Calculated properties

HSE06 hybrid DFT gives PbBiO5N (C2221, orthorhombic) a computed minimum direct band gap of 3.88 eV, a computed E_g^SOC of 3.69 eV, a ρ_calc of 7.01 g/cm^3 and an energy relative to the most stable decomposition products of -31 meV per atom.
HSE06 hybrid DFT gives SnBeAg2Se4 (I-4, tetragonal) a computed minimum direct band gap of 1.43 eV and a computed E_g^SOC of 1.37 eV.
HSE06 hybrid DFT gives Pa3CsO2N4 (P-3m1, trigonal) a computed minimum direct band gap of 2.19 eV.
HSE06+D3 gives SiH (P-3m1) a computed minimum direct band gap of 2.80 eV and a ρ_calc of 1.57 g/cm^3.
HSE06 hybrid DFT gives Rh2Ge3Te3 (P1, triclinic) a computed minimum direct band gap of 0.49 eV.
HSE06 hybrid DFT predicts that BaKSb (F-43m, cubic) has a computed minimum direct band gap of 1.94 eV and a computed E_g^SOC of 1.69 eV.
r2SCAN+U predicts that MoO3 (P31c) has a computed minimum direct band gap of 2.98 eV. When MoO3 (orthorhombic alpha-MoO3, Pnma) is measured, the smallest direct gap is 3.2 eV (nanostructure, diffuse reflectance spectroscopy).
r2SCAN meta-GGA predicts that TiHfSr3GeO9 (P3m1, trigonal) has a computed minimum direct band gap of 3.43 eV.
r2SCANh predicts that Na2IrN (P3121) has a computed minimum direct band gap of 1.96 eV, a computed E_g^SOC of 1.62 eV, a ρ_calc of 6.70 g/cm^3 and an energy relative to the most stable decomposition products of 65 meV per atom.
HSE06 hybrid DFT gives Ho2Ti2O7 (Fd-3m) (remark: 4f levels left out) a computed minimum direct band gap of 4.55 eV.
HSE06 hybrid DFT gives orthorhombic barium metaniobate (C2221, orthorhombic) a computed minimum direct band gap of 4.50 eV and a computed E_g^SOC of 4.44 eV. As measured, it has a band gap of 3.77 eV (powder, diffuse reflectance).
HSE06 hybrid DFT predicts that Ba3Sc2O5Cl2 (I4/mmm) has a computed minimum direct band gap of 5.48 eV.
HSE06 hybrid DFT predicts that Y2MgSiO6 (P21/c) has a computed minimum direct band gap of 7.50 eV and a computed E_g^SOC of 7.38 eV.
HSE06 hybrid DFT gives ordered In0.5Al0.5Te (C2/c, monoclinic) a computed minimum direct band gap of 0.74 eV.
HSE06 hybrid DFT gives Ti2La2SiO9 (C2/m, monoclinic) a computed minimum direct band gap of 4.28 eV.
HSE06 hybrid DFT predicts that CdSrLiAsS (P-3m1, trigonal) has a computed minimum direct band gap of 1.88 eV.
HSE06 hybrid DFT gives PtGeTe (P213, cubic) a computed minimum direct band gap of 0.89 eV and a computed E_g^SOC of 0.54 eV.
r2SCAN meta-GGA gives NdThB2CN3 (R32) (remark: 4f levels left out) a computed minimum direct band gap of 1.09 eV.
HSE06 hybrid DFT predicts that strontium peroxide (I4/mmm, tetragonal) has a computed minimum direct band gap of 4.67 eV.
HSE06 hybrid DFT gives MgHfSe3 (R-3) a computed minimum direct band gap of 2.53 eV and a computed E_g^SOC of 1.91 eV.
HSE06 hybrid DFT predicts that Na2Ba3HgPo2Te2 (R-3m) has a computed minimum direct band gap of 2.09 eV.
HSE06 hybrid DFT gives MgHg2Te3 (Cc) a computed minimum direct band gap of 1.05 eV.
HSE06 hybrid DFT gives NiGeTeO6 (P312) a computed minimum direct band gap of 4.63 eV, a ρ_calc of 6.19 g/cm^3 and an energy relative to the most stable decomposition products of 14 meV per atom.
HSE06 hybrid DFT predicts that Ba3Ca4H12BrCl (P-6) has a computed minimum direct band gap of 4.27 eV and a computed E_g^SOC of 4.15 eV.